First-principles data

We ran revTPSS on ordered Cd0.25Hg0.25Zn0.5S (Cm) (remark: doubtful: it includes the strain energy of another functional's geometry) and found that its formation energy is -0.50 eV/atom.

When ordered Hg0.25Zn0.75S0.25Te0.75 (P3m1) is calculated with HSE12, the computed smallest direct gap is 0.803 eV.

We ran DFT-HSE06 on VNbF6 (I4/mmm) (+4.5% isotropic strain within the (001) plane) and found that its net magnetic moment is 0.00 μB/atom.

When Fe2BaC2 (I4/mmm) (-3% isotropic strain within the (001) plane) is calculated with SOGGA, the lowest optical phonon at the zone centre (negative if imaginary) is 98.46 cm⁻¹.

We ran DFT-PBEsol on V2W3C5 (P-6m2) (remark: without LO-TO splitting) and found that its highest zone-center phonon frequency is 746 cm-1.

When K2Mg2AsBi (P4mm) is calculated with DFT-PBEsol (remark: without LO-TO splitting), the highest zone-center phonon frequency is 269 cm-1.

When Ba4CdTe5 (I4/mmm) is calculated with DFT-PBEsol, the mean electron effective mass is 0.25 m_e.

We ran AM05 on SrCaCdGa (F-43m) and found that its density of states within about 0.2 eV of the Fermi level is 0.624 states/eV per atom and its mean Fermi velocity is 6.119 10⁵ m/s.

We ran MS0 on InNb3 (Pm-3n) (at p = 12 GPa) and found that its density of states within about 0.2 eV of the Fermi level is 1.325 states/eV per atom.

When Cu3Si (tricopper silicide) (P63/mmc) is calculated with DFT-r2SCAN, the volume is 11.6 Å³/atom.

We ran PET-MAD-S 1.6 (machine-learned potential) on Cu4Zn2Sn2Se7S (P1) and found that its lowest optical phonon at the zone centre (negative if imaginary) is 43.95 cm⁻¹.

When Hf3NbTa4Ge4 (Amm2) is calculated with DFT-PBEsol (remark: doubtful: the cell and its end members may not have kept one structure), the energy of mixing from HfTaGe and NbTaGe in the I4/mmm structure is -9.504 meV/atom.

Experimentally, unstrained SiC (R3m) has a volume of 10.35 Å³/atom (diffraction). When SiC (silicon carbide) (P3m1) (+3% isotropic strain within the (11-20) plane) is calculated with DFT-HSE06, the volume is 10.8 Å³/atom.

When ScCuOTe (P4/nmm) is calculated with DFT-r2SCAN, the hole mass (harmonic mean over directions) is 0.430 m_e.

When FePt (P4/mmm) is measured, the net moment is 1.7 μB/atom. We ran r2SCAN+rVV10 on L10 FePt (P4/mmm) and found that its net magnetic moment is 1.78 μB/atom.

We ran HISS on Be2GeSiAs4 (I-4) and found that its computed band gap is 1.52 eV.

When SnNa2Br4 (Cmmm) is calculated with DFT-r2SCAN, the lattice constant a is 8.415 Å, the lattice constant b is 12.10 Å, the lattice constant c is 4.275 Å, the density is 3.696 g/cm³ and the mean distance to the nearest neighbour is 2.990 Å.

We ran DFT-PBEsol on ordered Mg0.125Cd0.5Hg0.375S (P3m1) and found that its mean electron effective mass is 0.07 m_e.

When ordered Sr0.5Ca1.5Ga (P4mm) is calculated with PET-MAD-S 1.6 (machine-learned potential), the lowest optical phonon at the zone centre (negative if imaginary) is 45.44 cm⁻¹.

In experiments on InNi3 (P63/mmc), the formation enthalpy is -47.1 kJ/mol, or -0.122 eV per atom (at 298 K). We ran DFT-HSE06 on InNi3 (Pm-3m) and found that its formation energy is -0.11 eV/atom.

When ordered SrZn1.5Cd0.5GeSi (C2) is calculated with DFT-PBEsol, the density of states within about 0.4 eV of the Fermi level is 0.239 states/eV per atom and the highest zone-centre vibration of the computed cell is 340.7 cm⁻¹.

When ZrK2TeO6 (Fm-3m) is calculated with DFT-PBEsol, the computed band gap is 2.25 eV.

We ran r2SCAN+D3(BJ)-ATM+SOC on AgYSe2 (P212121) and found that its formation energy is -1.44 eV/atom.

We ran DD-RSH-CAM on AuBr3 (gold(III) bromide) (P-1) (at p = 1.5 GPa) and found that its computed band gap is 1.76 eV.